Within DFT-HSE06, the (001) face of orthorhombic TiNb2Ge6 (space group C222, orthorhombic) (thickness t = 20.3 Å) is found to have a calculated band gap of 0.00 eV.
The (001) surface of LaPtAl (space group Pnma) (3.9 Å film) was studied in DFT-PBEsol, where its calculated band gap equals 0.00 eV.
In the lab, BiInSe3 (alloy, R-3m) shows a band gap of 0.85 eV (film, optical). Within DFT-r2SCAN, the (100) face of orthorhombic BiInSe3 (space group Pnma, orthorhombic) (thickness t = 9.8 Å) is found to have a calculated band gap of 1.13 eV.
cubic RuIr3 (space group Pm-3m, cubic) was studied in TM, where its calculated band gap equals 0.00 eV.
Within optB86b-vdW, rhombohedral ZnInAsTe (space group R3m, rhombohedral) is found to have a calculated band gap of 0.15 eV.
Within DFT-HSE06, tetragonal Sc2As (space group P4/nmm, tetragonal) is found to have a calculated band gap of 0.00 eV.
Within DFT (LDA), the (11-20) face of trigonal Ti3VC2Sb2 (space group P3m1, trigonal) (thickness t = 6.4 Å) is found to have a calculated band gap of 0.00 eV.
Within r2SCAN+D3(BJ)-ATM, the (110) face of tetragonal HfWO4 (space group I41md, tetragonal) (thickness t = 9.6 Å) (remark: doubtful: the gap is so narrow that the bands may be crossed or inverted) is found to have a calculated band gap of 0.09 eV.
The (100) face of monoclinic CoNi4Cu5 (space group C2/m, monoclinic) (thickness t = 12.4 Å) was studied in HISS, where its calculated band gap equals 0.00 eV.
The (11-20) surface of YInSn (space group P3m1) (11.4 Å film) was studied in DFT-HSE06, where its calculated band gap equals 0.00 eV.
Experimentally, BiPO4 (P21/c) has an optical gap of 3.8 eV (from a Tauc plot for an indirect gap, at an unstated temperature, by diffuse reflectance, on a powder). The (100) surface of BiPO4 (space group Cmcm) (7.0 Å film) was studied in HSEsol, where its calculated band gap equals 5.36 eV.
Experiment gives Cs2SnBr4I2 (alloy, Fm-3m) an optical gap of 1.63 eV (film, UV-vis-NIR absorption edge). Within DFT-HSE06, the (100) face of tetragonal Cs2SnBr4I2 (space group I4/mmm, tetragonal) (thickness t = 11.9 Å) is found to have a calculated band gap of 2.19 eV.
monoclinic Pd5Se4 (space group P21/c, monoclinic) was studied in HISS, where its calculated band gap equals 0.00 eV.
Within HSEsol, a film, in (010) orientation, of Cr2B (thickness ≈ 7 Å) is found to have a calculated band gap of 0.00 eV.
Within DFT-HSE06, monoclinic GaAlSTe2 (space group Cc, monoclinic) is found to have a calculated band gap of 2.75 eV.
Within DFT-HSE06, a (100) film of La5Ir2Zn5 (about 12 Å thick (on the ordered crystal's own axes)) is found to have a calculated band gap of 0.00 eV.